Calculated properties

r2SCAN gives O1 Sc3 Zn1 in Pm-3m, no. 221 a formation energy per atom of -1.52 eV atom⁻¹.

r2SCAN gives Ge5 Ti6 in Ibam, no. 72 a formation energy per atom of -0.71 eV atom⁻¹. Experiment gives it a formation enthalpy of -771.1 kJ/mol (powder, 298 K, Knudsen effusion mass spectrometry).

r2SCAN+rVV10 predicts that F1 H1 O1 Zn1 in Pnma, no. 62 has a formation energy per atom of -1.82 eV atom⁻¹.

r2SCAN predicts that Ga1 La1 Si1 in I4₁md, no. 109 has a formation energy per atom of -0.81 eV atom⁻¹.

r2SCAN+rVV10 gives Hf2P3Se in P4/nmm a formation energy per atom of -1.12 eV atom⁻¹.

r2SCAN+rVV10 predicts that Au1 Bi1 Ra1 in I4₁md, no. 109 has a formation energy per atom of -0.79 eV atom⁻¹.

r2SCAN+rVV10 gives δ′-LiAl₃ in Pm-3m, no. 221 a formation energy per atom of -0.08 eV atom⁻¹.

r2SCAN predicts that Os1 Si1 Th1 in Pnma, no. 62 has a formation energy per atom of -0.71 eV atom⁻¹.

r2SCAN gives CaLaCu4 in P6/mmm a formation energy per atom of -0.13 eV atom⁻¹.

r2SCAN+rVV10 predicts that Ga4 In3 Pd3 in Im-3m, no. 229 has a formation energy per atom of -0.42 eV atom⁻¹.

r2SCAN predicts that La2Pt2InSnGe2 in Immm has a formation energy per atom of -0.97 eV atom⁻¹.

r2SCAN predicts that Cl16 Cu4 Ga3 Tl1 in Cc, no. 9 has a formation energy per atom of -1.02 eV atom⁻¹.

r2SCAN+rVV10 gives Sc1 Te5 in Cmcm, no. 63 a formation energy per atom of -0.54 eV atom⁻¹.

r2SCAN+D4 predicts that Cu2ZnHfTe4 in I-42m has a formation energy per atom of -0.39 eV atom⁻¹.

PBE gives Cs1 Os4 P3 in P4/mmm, no. 123 a formation energy per atom of -0.11 eV atom⁻¹.

r2SCAN gives AcPaO4 in R-3m a formation energy per atom of -3.94 eV atom⁻¹.

rev-vdW-DF2 predicts that Cl6 Cu1 K2 Sc1 in R3, no. 146 has a formation energy per atom of -1.86 eV atom⁻¹.

r2SCAN predicts that YPdGe2 in Immm has a formation energy per atom of -0.80 eV atom⁻¹.

r2SCAN predicts that Fe1 Mo1 P1 in Pnma, no. 62 has a formation energy per atom of -0.46 eV atom⁻¹.

PBE predicts that L12 TiNi3 in Pm-3m has a formation energy per atom of -0.47 eV atom⁻¹. Experimentally, TiNi3 (P63/mmc) has a formation enthalpy of -140.3 kJ/mol.

HSE06+D3 predicts that Al2 Te4 Zn1 in I-42m, no. 121 has a formation energy per atom of -0.52 eV atom⁻¹.

r2SCAN gives In1 Ir1 Lu1 in P-62m, no. 189 a formation energy per atom of -0.78 eV atom⁻¹.

r2SCAN gives As2 Rh1 Ta2 Tc1 in P2₁/m, no. 11 a formation energy per atom of -0.45 eV atom⁻¹.

r2SCAN gives AlTaO4 in C2/m a formation energy per atom of -3.21 eV atom⁻¹.